formula; symmetry; functional; volume per atom [Å³ per atom]; experiment
cubic KO4Cl; F-43m; PBE; 18.5; volume = 17.37 Å³/atom (diffraction)